First-principles data

According to a Pourbaix diagram (r2SCAN+U+rVV10, with tabulated energies of ions and oxides), Fe5 H9 O49 Pb1 S12 [P1, No. 1] (pH: 7) has a Pourbaix decomposition energy at pH 7 and 1.23 V of 0.20 eV/atom, a mole fraction of constituent elements other than O and H leached or evolved as gas at 1.23 V, pH 7 of 67 % and a volume of O-bearing solid corrosion products normalized to the volume of material consumed (pH 7, 1.23 V) of 0.2. At the a Pourbaix diagram (r2SCAN, with tabulated energies of ions and oxides) level, Ba2LuHfHO5 [Cmcm] (pH: 7) shows a Pourbaix decomposition energy at pH 7 and 1.23 V of 0.72 eV/atom, a mole fraction of constituent elements other than O and H leached or evolved as gas at 1.23 V, pH 7 of 75 % and a volume of O-bearing solid corrosion products normalized to the volume of material consumed (pH 7, 1.23 V) of 0.2. At the a Pourbaix diagram (r2SCAN, with tabulated energies of ions and oxides) level, Ge3 O6 Ti1 [R3, No. 146] (pH: 7) shows a Pourbaix decomposition energy at pH 7 and 1.23 V of 0.65 eV/atom, a mole fraction of constituent elements other than O and H leached or evolved as gas at 1.23 V, pH 7 of 75 % and a volume of O-bearing solid corrosion products normalized to the volume of material consumed (pH 7, 1.23 V) of 0.2. According to a Pourbaix diagram (r2SCAN, with tabulated energies of ions and oxides), Ir1 Ni2 Pt2 [R3̄m, No. 166] (pH: 7) has a Pourbaix decomposition energy at pH 7 and 1.23 V of 1.82 eV/atom, a mole fraction of constituent elements other than O and H leached or evolved as gas at 1.23 V, pH 7 of 0.00 % and a volume of O-bearing solid corrosion products normalized to the volume of material consumed (pH 7, 1.23 V) of 2.4. At the a Pourbaix diagram (r2SCAN, with tabulated energies of ions and oxides) level, Os1 Ru1 Si2 [Fm3̄m, No. 225] (pH: 7) shows a Pourbaix decomposition energy at pH 7 and 1.23 V of 5.53 eV/atom, a mole fraction of constituent elements other than O and H leached or evolved as gas at 1.23 V, pH 7 of 75 % and a volume of O-bearing solid corrosion products normalized to the volume of material consumed (pH 7, 1.23 V) of 0.6. According to a Pourbaix diagram (r2SCAN, with tabulated energies of ions and oxides), Ca4 O20 Tc5 [C2/c, No. 15] (pH: 7) has a Pourbaix decomposition energy at pH 7 and 1.23 V of 0.24 eV/atom, a mole fraction of constituent elements other than O and H leached or evolved as gas at 1.23 V, pH 7 of 100 % and a volume of O-bearing solid corrosion products normalized to the volume of material consumed (pH 7, 1.23 V) of 0.0. At the a Pourbaix diagram (r2SCAN+U, with tabulated energies of ions and oxides) level, NiV2O6 [P2/m] (pH: 7) shows a Pourbaix decomposition energy at pH 7 and 1.23 V of 0.07 eV/atom, a mole fraction of constituent elements other than O and H leached or evolved as gas at 1.23 V, pH 7 of 53 % and a volume of O-bearing solid corrosion products normalized to the volume of material consumed (pH 7, 1.23 V) of 0.4. According to a Pourbaix diagram (r2SCAN, with tabulated energies of ions and oxides), La3ThW6O24 [P1] (pH: 7) has a Pourbaix decomposition energy at pH 7 and 1.23 V of 0.10 eV/atom, a mole fraction of constituent elements other than O and H leached or evolved as gas at 1.23 V, pH 7 of 90 % and a volume of O-bearing solid corrosion products normalized to the volume of material consumed (pH 7, 1.23 V) of 0.1.